1. cubic TaWMoRh [F4̄3m]: WC (remark: doubtful: it includes the strain energy of another functional's geometry) formation energy from the elements 0.0 eV atom⁻¹
2. Li [Im-3m], at 0.5 GPa: PBE volume 20 Å³ per atom; vs experiment: Li (Im-3m) at ambient pressure: volume = 21.61 Å³/atom (293 K, diffraction)
3. orthorhombic barium monogermanide (BaGe) [Cmcm]: PBE near-Fermi-level density of states (DOS, window half-width ≈ 0.2 eV) 0.307 states/eV per atom
4. YSeH [P-6m2], +2.4% uniaxial strain along [11-20], other dimensions held: r2SCAN strain energy 4.946 meV per atom, axial stress under uniaxial loading (tensile positive) 3.951 GPa
5. rhombohedral germanium telluride, +1.6% biaxial strain parallel to (0001): SCAN strain energy 4.009 meV per atom, average in-plane normal stress (+ tensile, − compressive) 1.547 GPa
6. orthorhombic sodium nitrite (NaNO₂) [Imm2], -0.5% biaxial strain parallel to (010): PBEsol minimum optical phonon frequency ω_min at the Γ point (imaginary modes negative) 129.8 cm^-1
7. NaNCO [R3m], at 8 GPa: r2SCAN volume 12 Å³ per atom; vs experiment: NaNCO (R3m) at ambient pressure: volume = 13.93 Å³/atom (diffraction)
8. β-tin, external pressure of 2 GPa: GFN1-xTB (tight binding) volume 22 Å³ per atom; vs experiment: Sn (I41/amd) at ambient pressure: volume = 27.05 Å³/atom (diffraction)
9. rhombohedral ordered Cd₀.₅Zn₀.₅S [R3m]: PBE0@PBE calculated Eg^dir 3.087 eV
10. AgCuSn3 [P3m1]: SevenNet-l3i5 (machine-learned potential) (remark: without LO-TO splitting) highest-frequency Γ mode without LO–TO splitting 128 cm^-1
11. Hf2CO [R3m], on the lattice of Hf2CN: r2SCAN near-Fermi-level density of states (DOS, window half-width ≈ 0.2 eV) 0.310 states/eV per atom, direction-averaged Drude plasma frequency 3.136 eV, ħω_p,ab 2.994 eV, c-axis Drude plasma frequency 3.402 eV, directionally averaged resistivity–mean free path product 23.30 10⁻¹⁶ Ω m², basal-plane resistivity scaling figure of merit (ρ0λ) 27.04 10⁻¹⁶ Ω m²
12. rhombohedral zinc silicon nitride (ZnSiN₂) [R3m], -1.5% biaxial strain parallel to (0001): HSE06@PBE calculated bandgap energy 2.3 eV
13. trigonal ordered AlAs₀.₇₅Sb₀.₂₅ [P3m1]: LDA (remark: doubtful: it includes the strain energy of another functional's geometry) formation energy from the elements -0.4 eV atom⁻¹
14. HfZrCSi [P4/mmm]: PBE calculated bandgap energy 0.0 eV
15. orthorhombic Zr₃NbN₄ [Cmmm]: PET-OMat-S (machine-learned potential) volume 12 Å³ per atom
16. HfSiC2 [P3m1]: PBEsol lattice parameter a 3.365 Å, unit-cell edge length c 5.319 Å, volumetric mass density 7.342 g/cm^3, avg. NN distance rNN 1.945 Å, shortest Si–neighbor distance in the first coordination shell 1.849 Å, maximum first-shell bond length around silicon 2.007 Å
17. B2 cobalt aluminide: revTPSS near-Fermi-level density of states (DOS, window half-width ≈ 0.4 eV) 0.396 states/eV per atom
18. tetragonal Ga₂InN₃ [I4̄m2]: PBEsol calculated bandgap energy 0.7 eV
19. rhombohedral NaTaN₂ [R3̄m]: HSE06@PBE calculated Eg^dir 3.147 eV
20. face-centered cubic titanium: PBEsol electron-phonon resistivity at 300 K 36 μΩ-cm; vs experiment: Ti (hcp, P63/mmc): resistivity = 43.1 μΩ cm
21. Al2AsP [P3m1]: PBEsol Debye temperature from elastic wave velocities 434.7 K
22. zinc selenide (ZnSe): PBEsol volume 22 Å³ per atom; vs experiment: volume = 22.55 Å³/atom (diffraction)
23. trigonal ordered In₀.₅Ga₀.₅Sb₀.₅P₁.₅ [P3m1]: PBEsol volume 24 Å³ per atom
24. B2 ruthenium aluminide [Pm3̄m]: PET-MAD-S 1.6 (machine-learned potential) volume 13 Å³ per atom; vs experiment: volume = 13.39 Å³/atom (diffraction)